DFT results

Compound; Space group; System; expt.; Method; Remark; Result
NiO; #166; [1-100], [0001] shear strain component = +1.8%; -; CHGNet 0.3.0 (machine-learned potential); -; "strain-induced change in total energy 0.532 meV atom⁻¹; shear stress 1.174 GPa"
ordered Hf0.5Zr0.5; #187; under biaxial strain of +3% in the (0001) plane, other dimensions fixed; -; PBE; without LO-TO splitting; highest phonon wavenumber at q = 0 (without LO–TO splitting) 116 cm^-1
ordered Ga0.5Al0.5As0.5Sb0.5; #160; biaxially strained by +1.6% in the (0001) plane; -; GW (G₀W₀@PBE); -; calculated band-gap energy 0.81 eV
Li3Pb; Fm-3m; -; -; PBEsol; -; "density of states within about 0.2 eV of the Fermi energy 0.316 states/eV per atom; average Fermi velocity 8.396 10⁵ m/s"
V2O5; #25; -; V2O5 (rhombic, Pmmn): density 3.357 g/cm³ (291 K); PBEsol; -; "theoretical density 4.134 g cm⁻³; average nearest-neighbor distance ⟨d_NN⟩ 1.745 Å; length of lattice vector a 3.544 Å; cell length b 6.962 Å; length of lattice vector c 5.921 Å; mean distance between the V site and its first-shell neighbors 1.892 Å"
YSc2In2N5; #166; biaxially strained by -1% in the (11-20) plane; -; MACE-MPA-0 (machine-learned potential); -; "strain-induced change in total energy 2.558 meV atom⁻¹; avg. in-plane stress (+ = tension) -3.286 GPa"
ordered InGa0.5Al0.5Se3; -; isolated sheet; -; PBE; -; ionisation energy 5.38 eV
LiNbO3; #99; -; LiNbO3 (R3c): optical gap 3.72 eV (single crystal, undoped); HSE06; -; calculated band-gap energy 3.24 eV
Ga3AsSb2; #44; -; -; PBE; -; "length of lattice vector a 4.294 Å; cell length b 12.86 Å; length of lattice vector c 6.051 Å; theoretical density 5.242 g cm⁻³; average nearest-neighbor distance ⟨d_NN⟩ 2.564 Å; minimum first-shell distance around Ga 2.497 Å"
O1-NiO2; #164; biaxially strained by -1% in the (0001) plane; -; PBE+D3(BJ); -; strain along the (0001) plane normal 0.895 %
LaMnCrGe2; #119; -; -; PET-OMat-S (machine-learned potential); not the ground state; minimum optical phonon frequency ω_min at the Γ point (imaginary modes negative) 118.0 cm^-1
PdPtTe2; #164; -1.2% [1-100] uniaxial strain; -; revPBE; -; density of states within about 0.2 eV of the Fermi energy 0.501 states/eV per atom
La5Pb3; #193; under biaxial strain of +2.4% in the (0001) plane, other dimensions fixed; -; r2SCAN; -; "density of states within about 0.4 eV of the Fermi energy 0.939 states/eV per atom; strain-induced change in total energy 15.82 meV atom⁻¹; avg. in-plane stress (+ = tension) 2.833 GPa"
low clinoenstatite MgSiO3; -; -; volume 10.46 Å³/atom (diffraction); PBEsol; -; V/N 10.4 Å³/atom
ordered Hf0.25Ti0.75O2; #12; -; -; GFN1-xTB (tight binding); -; V/N 9.7 Å³/atom
SrHfCu10; P6/mmm; +1.5% biaxial strain in the (10-10) plane, other dimensions held; -; PBEsol; -; strain-induced change in total energy 3.880 meV atom⁻¹
ordered Sc0.75In0.25N; #166; under 15 GPa; -; PBEsol; -; V/N 10.8 Å³/atom
CuZnTe2; #26; -; -; PBE; -; "theoretical density 5.836 g cm⁻³; average nearest-neighbor distance ⟨d_NN⟩ 2.584 Å; length of lattice vector a 4.196 Å; cell length b 7.321 Å; length of lattice vector c 7.116 Å; mean Te-site bond distance (CN = 4) 2.611 Å"
Ga4Al3As7; R3m; -; -; PBEsol; -; ΔE_f -0.36 eV/atom
Mg2Cd4ZnSe7; #160; +3% [0001] uniaxial strain, lateral dimensions fixed; -; PBEsol; -; calculated minimum vertical band gap 0.729 eV
MgZn5O6; #146; biaxially strained by +2% in the (0001) plane; -; TASK; -; calculated band-gap energy 2.51 eV
Zn7S4Se3; #160; biaxially strained by +1.2% in the (0001) plane; -; PBEsol; -; calculated minimum vertical band gap 1.310 eV
YScAl2N4; #47; -; -; AM05; -; electron effective mass m* 0.21 m₀
LiCdAsO4; #82; -; -; mBJ; doubtful; directionally averaged hole effective mass (harmonic mean) 5.334 m₀
Li3Bi; P63/mmc; -; Li3Bi (Fm-3m): band gap 0.7 eV (thermal gap); HSE06@PBE; -; calculated band-gap energy 0.89 eV
Nb; -; -; volume 18.56 Å³/atom (diffraction); MACE-MPA-0 (machine-learned potential); -; V/N 18.2 Å³/atom
SrPbTi2O6; #25; -; -; PBE; without LO-TO splitting; highest phonon wavenumber at q = 0 (without LO–TO splitting) 742 cm^-1
ordered AlP0.5Sb0.5; #123; under 6 GPa; -; r2SCAN+D3(BJ); -; density of states within about 0.2 eV of the Fermi energy 0.426 states/eV per atom
BiAlO3; R3m; +1.5% biaxial strain in the (0001) plane; -; PBEsol; -; "directionally averaged hole effective mass (harmonic mean) 1.380 m₀; strain-induced change in total energy 5.246 meV atom⁻¹; avg. in-plane stress (+ = tension) 5.312 GPa"
AgSbCl4; #12; biaxially strained by +2% in the (100) plane; -; vdW-DF-cx; -; calculated minimum vertical band gap 1.418 eV
Cr6RuIrN2; #123; -; -; PBEsol; -; density of states within about 0.2 eV of the Fermi energy 1.265 states/eV per atom
InBNSb; #156; -; -; MACE-MPA-0 (machine-learned potential); -; "G_VRH 15.80 GPa; Hill Young's modulus E_H 42.75 GPa; C11 76.08 GPa; C12 35.51 GPa; C13 31.54 GPa; C33 88.08 GPa"